First-principles data

Calculations on Co4NiCu5 in Cm with DFT-PBEsol yield a volume of 10.9 A^3/atom. With DFT-PBEsol, we obtain for SrMnP in P4/nmm (at 4.5 GPa) an average DOS within approximately ±0.2 eV of the Fermi level of 0.596 states/eV per atom, a near-E_F spin polarization of -31.38 %, a largest atomic spin magnetic moment of 1.553 Bohr magnetons, a magnetocrystalline anisotropy energy E_MCA (positive favors an easy axis) of 0.104 meV/atom, a K_u of 0.847 MJ/m³ and a M_orb for the most magnetic atomic species of 0.021 Bohr magnetons. With SevenNet-l3i5 (machine-learned potential), we obtain for CrFeAl in I4mm (remark: doubtful: it relaxed to a cell whose proportions differ from the given one's by over 8%) a B_0 of 175 GPa. Calculations on RbInBiH in R3m with PET-OMAD-S (machine-learned potential) yield a wavenumber of the lowest-lying optical phonon at the Brillouin zone centre (negative if imaginary) of 54.30 cm⁻¹. Calculations on C10H8Cl2CuI2N2 in P-1 (+1.5% uniaxial strain along [100]) with optB88-vdW (remark: doubtful) yield a CBM effective mass of 3.08 mₑ. With DFT (LDA), we obtain for SrCu2SnSb2 in P-3m1 a volume of 23.3 A^3/atom. With SevenNet-l3i5 (machine-learned potential), we obtain for CrPd2Ni in I-4m2 a volume of 13.7 A^3/atom. With DFT-PBEsol, we obtain for CrPt5P in P4/mmm (spins alternating (110) planes) a volume of 14.8 A^3/atom. Calculations on Hf6NiAs2 in P-62m (on the lattice of Ti6NiAs2) with PBEsol+DMFT yield a max. long-lived d moment (PM state) of 0.030 Bohr magnetons, a max. instantaneous d moment of 1.071 Bohr magnetons and a quasiparticle mass enhancement of 1.014. With rVV10, we obtain for tetrabromomethane in I-42m a CBM effective mass of 1.12 mₑ. Calculations on Co2Pd2Pt in I4mm (on the lattice of Co2Pd2Ni) with DFT-HSE06 yield a theoretical E_gap of 0.00 eV. With mBEEF, we obtain for HgCoS2 in R-3m a formation energy per atom of -0.28 eV atom⁻¹. With PBEsol+DMFT, we obtain for Co2AlSn2 in P-3m1 (-1% biaxial strain in the (10-10) plane) a max. long-lived d moment (PM state) of 0.082 Bohr magnetons, a max. instantaneous d moment of 1.320 Bohr magnetons and a quasiparticle mass enhancement of 1.288. Calculations on Sr3Ca3As4Sb2 in P-62m with PET-OMAD-S+D3(BJ) (machine-learned potential) (remark: without LO-TO splitting) yield a maximum zone-center phonon frequency (no LO-TO splitting) of 229 cm⁻¹. Calculations on FeCo4Ga5 in P4/mmm with DFT-r2SCAN (remark: doubtful) yield a reflectance at 589 nm of 47.71 %, a n(589 nm) of 2.844 and an absorption index k at 193 nm of 3.033. Calculations on Cs3SF in Pm-3m with TM yield a volume of 34.9 A^3/atom. Calculations on LuBiH2O2S2 in Pm with HSE06+BSE yield an index of refraction at 589 nm (excitons included) of 2.854. Calculations on Mg2CdZnTe4 in Cm (-1% uniaxial strain along [001]) with DFT-HSE06 yield a CBM effective mass of 0.16 mₑ. Calculations on zinc diarsenide in Pna21 with DFT-PBEsol yield a theoretical minimum direct band gap of 1.018 eV. In the lab, ZnAs2 (P21/c) shows a band gap of 0.92 eV. Calculations on Ag2CdSnSTe3 in P1 with HISS+SOC (remark: doubtful: it includes the strain energy of another functional's geometry) yield a relative energy vs. the Cm ordering with 67% heteroatomic pairs of -7.123 meV/atom. Calculations on scandium dioxide in I41/amd with r2SCAN+rVV10 yield a formation energy per atom of -2.69 eV atom⁻¹. Calculations on La2PAs in Imma with PET-OMat-S (machine-learned potential) yield a formation energy per atom of -1.57 eV atom⁻¹. With DFT-PBEsol, we obtain for InTlF6 in R-3 (remark: doubtful: two programs disagree under PBEsol) a hole conductivity effective mass (directional harmonic mean) of 1.805 mₑ. Calculations on CsHTe in P21/m with DFT-PBEsol yield a total (electronic + ionic) dielectric constant of 6.2. With RS-DDH, we obtain for tetragonal silver gallium disulfide (-1.6% biaxial strain in the (110) plane) a theoretical E_gap of 2.24 eV. In experiments on unstrained AgGaS2 (chalcopyrite, I-42d), the band gap is 2.6 eV (direct, approximate). Calculations on CoAu3In4 in P-3m1 with DFT-PBEsol yield an average DOS within approximately ±0.2 eV of the Fermi level of 0.536 states/eV per atom. Calculations on orthorhombic stannous selenide in Pnma (-1.5% uniaxial strain along [001]) with DFT-HSE06 yield a theoretical E_gap of 1.14 eV. Measurements on unstrained SnSe (orthorhombic GeSe-type, Pnma) find a band gap of 0.92 eV. With DFT-r2SCAN, we obtain for Ti2Sn in P63/mmc (+3% uniaxial strain along [11-20]) a theoretical E_gap of 0.00 eV. With DFT-PBEsol, we obtain for TiZrN2 in C2/m (+0.8% uniaxial strain along [010]) an average DOS within approximately ±0.4 eV of the Fermi level of 0.385 states/eV per atom, a ΔE vs. the undeformed cell of 0.780 meV/atom and a uniaxial stress σ (positive in tension) of 3.015 GPa. Calculations on barium metatitanate in Amm2 with PBEsol+D3(BJ)-ATM (remark: doubtful) yield a hole conductivity effective mass (directional harmonic mean) of 1.167 mₑ. With TASK, we obtain for Fe13Ga3 in Amm2 (at 2.5 GPa) a net magnetic moment μ of 2.20 Bohr magnetons per atom. With rVV10, we obtain for C5H8Te3 in C2/c a hole conductivity effective mass (directional harmonic mean) of 1.019 mₑ.